Formula & Space group & System & Method & Remark & Result & lab value \\
\hline
tungstia & Pm-3m & +0.75% equibiaxial strain in (110) & rVV10 & - & calculated Eg (direct) 1.617 eV & unstrained WO3 (P21/c): smallest direct gap = 3.5 eV (direct optical gap, photoelectrochemical) \\
trinickel disulphide & R32 & -1.5% equibiaxial strain in (0001) & rev-vdW-DF2 & - & calculated energy gap 0.0 eV & unstrained Ni3S2 (R32): band gap = 0 eV (a metal, no gap) \\
ZnCuSi2O6 & R3 & - & SevenNet-l3i5 (machine-learned potential) & - & Voigt–Reuss–Hill shear modulus 32.99 GPa; VRH-averaged elastic modulus E 93.19 GPa; elastic stiffness constant C11 337.8 GPa; elastic stiffness constant C12 144.6 GPa; elastic stiffness constant C13 92.39 GPa; elastic stiffness constant C33 280.3 GPa & - \\
YBaO3 & Imma & - & AM05 & - & volume 17 A^3/atom & - \\
Li2CrSe2 & P-4m2 & - & HSEsol & - & largest single-site spin moment (m_max) 3.854 Bohr magnetons & - \\
Y2GdN3 & P-3m1 & - & MACE-MPA-0 (machine-learned potential) & - & elastic stiffness constant C44 112.2 GPa; Poisson's ratio (Voigt–Reuss–Hill average) 0.208; longitudinal sound velocity vl (polycrystalline) 6.731 km s⁻¹; isotropic aggregate VS 4.086 km s⁻¹; elastic-constant Debye temperature TD 544.0 K & - \\
ZrSiC2 & P63mc & - & GW (G0W0@PBE) & - & calculated Eg (direct) 1.184 eV & - \\
Co6DyGe6 & P6/mmm & - & GGA-PBE & - & volume 14 A^3/atom & - \\
AlZr2NbO8 & I-4 & -3% uniaxial strain along [001] & GGA-PBEsol & doubtful & hole conductivity effective mass (directional harmonic mean) 1.256 m0 & - \\
ordered In0.5Al0.5Sb & P-4m2 & - & GGA-PBE & - & lattice constant a 4.541 Å; cell parameter along the c axis 6.419 Å; ρ 4.833 g/cm3; average nearest-neighbor distance ⟨dNN⟩ 2.749 Å; shortest Al–neighbor distance in the first coordination shell 2.717 Å; largest Al–ligand distance in the first coordination shell 2.717 Å & - \\
TiPbN2 & R-3m & - & MACE-MPA-0 (machine-learned potential) & - & volume 13 A^3/atom & - \\
Zr2Y2O5Se2 & I4/mmm & at 4 GPa & mBJ & - & hole conductivity effective mass (directional harmonic mean) 0.630 m0 & - \\
TiInScSiO7 & P1 & - & GGA-PBEsol & - & ρ 4.182 g/cm3; average nearest-neighbor distance ⟨dNN⟩ 1.784 Å; lattice constant a 4.972 Å; cell parameter along the b axis 5.446 Å; cell parameter along the c axis 5.451 Å; mean bond length between the Ti site and its 4 nearest neighbours 1.825 Å & - \\
Cu2CdMgO4 & P4mm & at 7.5 GPa & r2SCAN+rVV10 & - & calculated energy gap 0.0 eV & - \\
Al3YLa2O9 & P-3m1 & - & WC & - & hole conductivity effective mass (directional harmonic mean) 0.828 m0 & - \\
MnTaB2 & Amm2 & -0.75% equibiaxial strain in (010) & MACE-MPA-0 (machine-learned potential) & - & E_strain 1.569 meV/atom; avg. in-plane stress (+ = tension) -3.445 GPa & - \\
KInSe2 & I-42d & - & PBE+D3 & - & ΔHf -1.0 eV atom⁻¹ & - \\
Ti2WHfSi4 & Pm & - & PET-MAD-S 1.6 (machine-learned potential) & - & volume 15 A^3/atom & - \\
Sn3CO8 & C2 & - & SevenNet-0+D3(BJ) (machine-learned potential) & - & Voigt–Reuss–Hill shear modulus 33.77 GPa; VRH-averaged elastic modulus E 91.66 GPa & - \\
HfZrO4 & P-4m2 & on the lattice of HfTiO4 & vdW-DF & doubtful: the result may have an error that comes from the set-up or the analysis & CBM effective mass 0.83 m0 & - \\
TiSi4C4Sn & P3m1 & - & PET-MAD-S 1.6 (machine-learned potential) & - & volume 13 A^3/atom & - \\
Sn4S5Se3 & Pm & Pm order with 50% unlike pairs & MACE-MPA-0+D3(BJ) (machine-learned potential) & - & wavenumber of the lowest-lying optical phonon at the Brillouin zone centre (negative if imaginary) 29.61 cm-1 & - \\
SnTi2Pb3O9 & Pm & under uniaxial strain of +0.8% in the [010] direction & GGA-PBE & - & largest Pb–ligand distance in the first coordination shell 2.956 Å; mean transverse normal strain -0.402 % & - \\
LiAg2SbI6 & P4/m & - & GGA-PBE & - & lattice constant a 8.308 Å; cell parameter along the c axis 5.574 Å; ρ 4.773 g/cm3; average nearest-neighbor distance ⟨dNN⟩ 3.004 Å & - \\